DFT results

Formula & Space group & Case & observed & Method & Remark & Result \\
\hline
vanadyl arsenate & Cc & - & - & r²SCAN & - & formation energy per atom -1.86 eV atom⁻¹ \\
SrCu9Al4 & R-3m & - & - & r²SCAN & - & theoretical density 6.19 g/cm3; formation energy with respect to competing phases 82 meV atom⁻¹; cohesive energy 3.83 eV atom⁻¹; total density of states (TDOS) at E$_{F}$ 0.27 per eV per atom \\
CoTaO4 & I41md & - & - & r²SCAN & - & volume per atom 10.2 Å³ per atom \\
LiSiB6 & Cmce & gap: HSE06, wavelength: 589, thickness: 500 & - & r2SCAN with independent particles and HSE06's gap, at 589 nm & - & refractive index at 589 nm (for photon energies below the direct gap) 2.95; refractive-index anisotropy Δn at 589 nm (when below the direct energy gap) 0.056 \\
IrSnTe & P2$_{1}$/c & neutral Sn vacancy, Sn-rich & - & r2SCAN+rVV10 & - & defect formation energy 4.16 eV \\
Ba$_{2}$NdO$_{6}$Re & C2/m & - & - & r²SCAN & - & theoretical density 7.48 g/cm3; formation energy with respect to competing phases 15 meV atom⁻¹ \\
(110) HfN$_{5}$Sc$_{4}$ surface & I4/mmm & - & - & the study of adsorption in HSE06+D4 (starting from r2SCAN's structures) & - & energy of adsorption of oxygen from D4-corrected HSE06 -0.29 eV \\
AlCo$_{4}$Ni$_{4}$Pt & Cmmm & - & - & r²SCAN & - & spin polarization of the current (negative for minority spin) 50 %; minimum plasma frequency over all directions 3.89 eV; plasma frequency maximized over polarization directions 4.87 eV; ρλ product 11.7 10⁻¹⁶ Ω m²; minimum ρλ over the transport axes 9.8 10⁻¹⁶ Ω m²; resistivity × electron MFP, worst axis 18.1 10⁻¹⁶ Ω m² \\
Al$_{2}$MgOs$_{3}$Ru$_{3}$Si$_{7}$ & P$\bar{1}$ & - & - & r2SCAN+rVV10 & - & formation energy per atom -0.58 eV atom⁻¹ \\
perovskite thallium manganese trifluoride & - & - & - & r2SCAN+U & - & formation energy per atom -2.58 eV atom⁻¹ \\
Mo5N6 & P63/mcm & - & - & r²SCAN & - & shear elastic modulus 180 GPa; E 452 GPa \\
BeGa$_{2}$N$_{4}$Si & Pc & - & - & HSE06 & - & computed minimum vertical gap between the valence and conduction bands 5.02 eV \\
WC-type vanadium(III) nitride & P$\bar{6}$m2 & - & VN (Fm-3m): volume = 8.82 Å³/atom (293 K, diffraction) & LDA & - & volume per atom 8.2 Å³ per atom \\
LiZn5Ti12O30 & Cm & - & - & r²SCAN & the magnetic order is undecided & maximum local magnetic moment 0.51 Bohr magnetons; saturation magnetization 0.02 T; lowest energy among non-FM spin configurations, referenced to FM 0.0 meV per magnetic atom \\
(010) C$_{3}$GaNSi$_{3}$ surface & Pmm2 & - & - & r²SCAN & may be polar & surface energy γ 2.54 J m-2 \\
Sr2AlSbO6 & Fm-3m & - & - & r²SCAN & - & hole self-trapping energy 0.25 eV; energy of the self-trapped hole level above the valence band maximum 1.16 eV \\
Bi3SbS6 & Pm & - & - & r2SCAN+rVV10 & - & shear elastic modulus 11.8 GPa; E 31.8 GPa \\
N$_{2}$O$_{3}$Zr$_{3}$ & Cmcm & - & - & r²SCAN & - & computed band gap 3.25 eV \\
NaBaCuSe2 & Fddd & - & - & r²SCAN & - & formation energy per atom -1.27 eV atom⁻¹ \\
Ca$_{4}$HfO$_{12}$Ti$_{3}$ & P2$_{1}$/c & - & - & HSE06 & - & formation energy per atom -3.31 eV atom⁻¹ \\
Ca6Sn13Te20 & P4/mmm & - & - & r2SCAN+rVV10 & - & computed band gap 0.00 eV \\
(001) Br$_{2}$C$_{3}$ScZr$_{3}$ surface & P2/m & - & - & r²SCAN & - & surface energy γ 0.03 J m-2 \\
niobium(IV) selenide & P6$_{3}$/mmc & - & - & r2SCAN+rVV10 & - & sliding barrier ΔE$_{slide}$ 2.75 meV Å⁻²; sliding barrier ΔE$_{slide}$ (larger value if there are two inequivalent gaps) 2.75 meV Å⁻² \\
Cl$_{2}$La$_{2}$O$_{7}$Ta$_{2}$ & P4$_{2}$/m & - & - & PBEsol & - & computed band gap 2.88 eV \\
LaRuSi$_{2}$ & Cmcm & compare: structure & - & LDA & - & LDA-calculated energy gap 0.00 eV \\
CsSb$_{9}$Ti$_{8}$ & P$\bar{6}$m2 & - & - & r2SCAN+rVV10 & - & formation energy per atom -0.56 eV atom⁻¹ \\
Al$_{6}$Ba$_{16}$CuS$_{40}$Sb$_{8}$Ta & Cm & - & - & HSEsol & - & computed band gap 1.65 eV \\
Ga$_{2}$Na$_{2}$O$_{12}$Si$_{3}$Th & I4$_{1}$/acd & - & - & r²SCAN & - & magnetic moment 0.00 μB/atom \\
low-temperature Al$_{11}$Mn$_{4}$ & - & - & - & r²SCAN & - & magnetic moment 0.15 μB/atom \\
BaCu$_{2}$F$_{2}$SeSrTe & P4/nmm & - & - & HSE06 & - & computed minimum vertical gap between the valence and conduction bands 2.17 eV; theoretical density 5.94 g/cm3 \\
ordered Mg$_{0.25}$Zn$_{2.75}$Pt & P4/mmm & - & - & r²SCAN & - & magnetic moment 0.00 μB/atom \\
CoLu$_{3}$ & Pnma & - & - & r²SCAN & - & bulk modulus B 58 GPa \\